Simulation summary

PtNiCu3Al5 (space group P4mm)
functional: rev-vdW-DF2
D(E) averaged from about 0.2 eV below to about 0.2 eV above E_F: 0.227 states/eV per atom

MgTiCdGa (space group Pmmm)
functional: GGA-PBEsol
D(E) averaged from about 0.2 eV below to about 0.2 eV above E_F: 0.479 states/eV per atom
average v_F: 4.208 10⁵ m/s
Hill shear modulus: 52.48 GPa
Young's modulus (Voigt–Reuss–Hill average): 131.2 GPa
Poisson's ratio ν_H in the Hill approximation: 0.250
longitudinal acoustic velocity (polycrystalline average): 5.096 km/s

VPdS2 (space group P-6m2)
functional: PBEsol+SOC
D(E) averaged from about 0.2 eV below to about 0.2 eV above E_F: 0.628 states/eV per atom

PuIr3B2 (space group P6/mmm)
functional: GGA-PBEsol
D(E) averaged from about 0.2 eV below to about 0.2 eV above E_F: 1.075 states/eV per atom
spin polarisation in the vicinity of the Fermi level: 87.85 %
Hill shear modulus: 136.9 GPa
Young's modulus (Voigt–Reuss–Hill average): 351.6 GPa
single-crystal elastic constant C11: 433.7 GPa
single-crystal elastic constant C12: 160.9 GPa

Nb2Se3 (space group P21/m), +3% shear strain between [001] and [010]
functional: HSE
D(E) averaged from about 0.2 eV below to about 0.2 eV above E_F: 0.274 states/eV per atom
strain energy per atom: 3.072 meV atom⁻¹
τ: 1.594 GPa

211 MAX phase V2AlC, (11-20) in-plane biaxial strain of -2.4%, no out-of-plane cell relaxation
functional: GGA-PBEsol
D(E) averaged from about 0.2 eV below to about 0.2 eV above E_F: 0.517 states/eV per atom
strain energy per atom: 20.34 meV atom⁻¹
average in-plane stress (σ_xx + σ_yy)/2 (tensile > 0): -12.06 GPa

Cu4CrTe3Se (space group Cm)
functional: GGA-PBEsol
D(E) averaged from about 0.2 eV below to about 0.2 eV above E_F: 0.429 states/eV per atom
spin polarisation in the vicinity of the Fermi level: 83.90 %
largest local spin magnetic moment μ_spin: 2.447 μ_B

ZnInF6 (space group R-3)
functional: GGA-PBEsol
D(E) averaged from about 0.2 eV below to about 0.2 eV above E_F: 1.054 states/eV per atom

HfNiGe (space group P-62m)
functional: GGA-PBEsol
D(E) averaged from about 0.2 eV below to about 0.2 eV above E_F: 0.464 states/eV per atom
energy per atom referenced to the Pnma structure: 54.32 meV atom⁻¹

TaTe2 (space group Fmm2)
functional: HSE12
D(E) averaged from about 0.2 eV below to about 0.2 eV above E_F: 0.675 states/eV per atom
average v_F: 3.484 10⁵ m/s

Au5Li4 (space group I4/mmm)
functional: GAM
remark: doubtful
D(E) averaged from about 0.2 eV below to about 0.2 eV above E_F: 0.375 states/eV per atom

hexagonal Fe3Ge
functional: DFT-LDA
D(E) averaged from about 0.2 eV below to about 0.2 eV above E_F: 1.321 states/eV per atom
spin polarisation in the vicinity of the Fermi level: -12.44 %
largest local spin magnetic moment μ_spin: 1.574 μ_B
measured: ordered moment 2 μB (hexagonal kagome, Mn3Sn type, for Fe)

ordered Si0.5Ge0.5 (space group I-4m2)
functional: GGA-PBEsol
D(E) averaged from about 0.2 eV below to about 0.2 eV above E_F: 0.356 states/eV per atom
average v_F: 13.30 10⁵ m/s

Mn2FeSi (space group I4/mmm)
functional: DFT-LDA
D(E) averaged from about 0.2 eV below to about 0.2 eV above E_F: 0.977 states/eV per atom
spin polarisation in the vicinity of the Fermi level: 79.58 %
Hill shear modulus: 134.2 GPa
Young's modulus (Voigt–Reuss–Hill average): 345.5 GPa
single-crystal elastic constant C11: 466.9 GPa
single-crystal elastic constant C12: 142.9 GPa

Co2MnPd (space group P4/nmm)
functional: r²SCAN
D(E) averaged from about 0.2 eV below to about 0.2 eV above E_F: 0.638 states/eV per atom
spin polarisation in the vicinity of the Fermi level: -59.01 %
largest local spin magnetic moment μ_spin: 3.460 μ_B

MoPtGa (space group Cmmm), uniaxially strained by -1% along [100]
functional: GGA-PBEsol
D(E) averaged from about 0.2 eV below to about 0.2 eV above E_F: 0.575 states/eV per atom
strain energy per atom: 0.263 meV atom⁻¹
uniaxial normal stress (compression negative): -0.693 GPa

Al5PtNi2 (space group I4/mmm)
functional: HSE
D(E) averaged from about 0.2 eV below to about 0.2 eV above E_F: 0.171 states/eV per atom
Hill shear modulus: 62.78 GPa
Young's modulus (Voigt–Reuss–Hill average): 166.0 GPa
single-crystal elastic constant C11: 243.0 GPa
single-crystal elastic constant C12: 95.45 GPa
single-crystal elastic constant C13: 136.1 GPa

TiNi2B4 (space group Immm)
functional: GGA-PBEsol
remark: doubtful
D(E) averaged from about 0.2 eV below to about 0.2 eV above E_F: 0.362 states/eV per atom

Ca5PdAg4 (space group P4/mmm), uniaxially strained by -0.5% along [100]
functional: r²SCAN
D(E) averaged from about 0.2 eV below to about 0.2 eV above E_F: 0.575 states/eV per atom
strain energy per atom: 0.031 meV atom⁻¹
uniaxial normal stress (compression negative): -0.219 GPa

In2Ga2SbTe3 (space group Imm2)
functional: r²SCAN
D(E) averaged from about 0.2 eV below to about 0.2 eV above E_F: 0.323 states/eV per atom

Pt3Se4 (space group R-3m), at 1 GPa
functional: GGA-PBEsol
D(E) averaged from about 0.2 eV below to about 0.2 eV above E_F: 0.329 states/eV per atom

InMnRh2 (space group P4/mmm)
functional: SCAN
D(E) averaged from about 0.2 eV below to about 0.2 eV above E_F: 0.468 states/eV per atom
average v_F: 4.070 10⁵ m/s
spin polarisation in the vicinity of the Fermi level: 40.09 %
largest local spin magnetic moment μ_spin: 3.903 μ_B

ScP (space group P6_3/mmc), starting from the NiAs-type structure
functional: HSE12s
D(E) averaged from about 0.2 eV below to about 0.2 eV above E_F: 0.069 states/eV per atom

CaIr2In2 (space group I4/mmm), uniaxially strained by +1% along [001]
functional: WC
D(E) averaged from about 0.2 eV below to about 0.2 eV above E_F: 0.460 states/eV per atom